{"formula": "tungstenite (tungsten disulfide)", "sg": "No. 194", "xc": "rev-vdW-DF2", "calculated minimum direct band gap [eV]": 1.788, "expt.": "smallest direct gap = 1.98 eV (300 K, A exciton transition energy, exciton binding not added)"}
{"formula": "ScAlB2N4", "sg": "No. 6", "case": "-2% strain applied along the [001] axis", "xc": "r2SCAN0", "calculated minimum direct band gap [eV]": 4.615}
{"formula": "Ba3Zr2TiO9", "sg": "No. 123", "case": "-0.5% strain applied along the [110] axis", "xc": "HSE06 hybrid DFT", "calculated minimum direct band gap [eV]": 3.444}
{"formula": "BaTiO2S", "sg": "No. 6", "case": "-2.4% strain applied along the [010] axis", "xc": "GW (G0W0@PBEsol)", "calculated minimum direct band gap [eV]": 3.417}
{"formula": "Sn2Ge2SSe3", "sg": "No. 6", "case": "(001)-plane biaxial strain: -2%", "xc": "GW (G0W0@PBE)", "calculated minimum direct band gap [eV]": 0.951}
{"formula": "BST50 (BaSrTi2O6)", "sg": "No. 38", "xc": "DFT (PBE)", "calculated minimum direct band gap [eV]": 2.311, "expt.": "BaSrTi2O6 (alloy, Pm-3m): smallest direct gap = 3.96 eV (film, optical transmittance)"}
{"formula": "Zn2SeTe", "sg": "No. 156", "xc": "HSE06 hybrid DFT", "calculated minimum direct band gap [eV]": 1.674, "expt.": "ZnSe0.5Te0.5 (alloy, F-43m): band gap = 2.12 eV"}
{"formula": "MgCd2ZnO4", "sg": "No. 156", "case": "(10-10)-plane biaxial strain: -2.4%", "xc": "HSE06 hybrid DFT", "calculated minimum direct band gap [eV]": 1.478}
{"formula": "tin carbide (SnC)", "sg": "No. 186", "case": "(0001)-plane biaxial strain: +1%", "xc": "HSE06@PBE", "calculated minimum direct band gap [eV]": 1.490}
{"formula": "HZO (HfZrO4)", "sg": "No. 59", "case": "(001)-plane biaxial strain: -2%", "xc": "HSE06@PBE", "calculated minimum direct band gap [eV]": 6.442}
{"formula": "CaAsO3", "sg": "No. 225", "xc": "AM05", "calculated minimum direct band gap [eV]": 1.806}
{"formula": "W2MoS6", "case": "sheet, -1% biaxial strain in its plane", "xc": "rVV10", "calculated minimum direct band gap [eV]": 1.985}
{"formula": "In3GaTe2Se2", "sg": "No. 22", "case": "under uniaxial strain of +2% in the [001] direction, other dimensions fixed", "xc": "LAK", "calculated minimum direct band gap [eV]": 0.416}
{"formula": "Ag3PO3", "sg": "No. 161", "xc": "HSE06@PBE", "calculated minimum direct band gap [eV]": 2.388}
{"formula": "Ba2TiSnO6", "sg": "No. 25", "case": "under uniaxial strain of +1.6% in the [001] direction, other dimensions fixed", "xc": "DFT (PBEsol)", "calculated minimum direct band gap [eV]": 2.363}
{"formula": "YSc6InN8", "sg": "No. 65", "case": "(001)-plane biaxial strain: +4.5%", "xc": "vdW-DF-cx", "calculated minimum direct band gap [eV]": 0.263}